Calculated properties

orthorhombic barium orthosilicate in Pnma, orthorhombic | HSE | calculated band gap 6.42 eV
rhombohedral KIO3 in R3m | B3LYP (remark: of the electrons alone, at long wavelengths) | refractive index 1.71 | birefringence 0.115; vs experiment: KIO3 (triclinic, P1): refractive index 1.6959 (single crystal, at 589 nm, least principal value, 298 K)
zinc-blende copper(I) bromide | PBE0 (remark: of the electrons alone, at long wavelengths) | refractive index 2.03 | birefringence 0.000; vs experiment: refractive index 2.12 (cubic)
corundum-type Mg4O9Ta2 | revTPSS | calculated band gap 4.33 eV
monoclinic B2HfO5 in P21/c, monoclinic | r²SCANh | volume 8.4 Å³/atom
zircon (ZrSiO4) | GGA-PBEsol | calculated least direct gap 4.94 eV
rock-salt barium sulfide in Fm-3m, cubic | PBE+D3 | formation energy -2.21 eV/atom; vs experiment: formation enthalpy -111.2 kcal/mol, or -2.411 eV/atom (291 K)
Gd-211 (Gd211) | HSE06+D3 (remark: of the electrons alone, at long wavelengths) | refractive index 2.09 | birefringence 0.0620
tetragonal manganese silicide Mn15Si26 in I-42d, tetragonal | AM05 | spin moment of Mn 0.00 μB
LiFePO4 in Pnma | GGA-PBEsol | lattice constant a 10.217 Å | lattice constant b 5.975 Å; vs experiment: a = 10.324, b = 6.006, c = 4.69 Å (293 K, diffraction, on the paper's own axes)
red bronze KMo3O9 | vdW-DF2 | calculated least direct gap 0.60 eV
hcp Co in P63/mmc | rVV10 | longitudinal speed of sound 6.32 km/s | transverse speed of sound 3.42 km/s | Debye temperature 509 K; vs experiment: longitudinal speed of sound 5.73 km/s (298 K), transverse speed of sound 3000 m/s, or 3 km/s, Debye temperature 443 K (0 to 4.5 K, calorimetric)
stannite copper cadmium tin selenide in I-42m, tetragonal | r²SCAN | volume 24.6 Å³/atom; vs experiment: volume 24.26 Å³/atom (diffraction)
wittichenite (BiCu3S3) | GGA-PBEsol (remark: it relaxed far from the starting structure) | volume 17.6 Å³/atom; vs experiment: volume 19.26 Å³/atom (diffraction)
B1 rubidium chloride, at the r2SCAN+rVV10 geometry | G0W0@HSE06 | calculated band gap 8.57 eV; vs experiment: band gap 8.2 eV (NaCl type)
corundum-type V2O3 in R-3c | optB86b-vdW (remark: in its own antiferromagnetic order) | net magnetic moment 0.00 μB/atom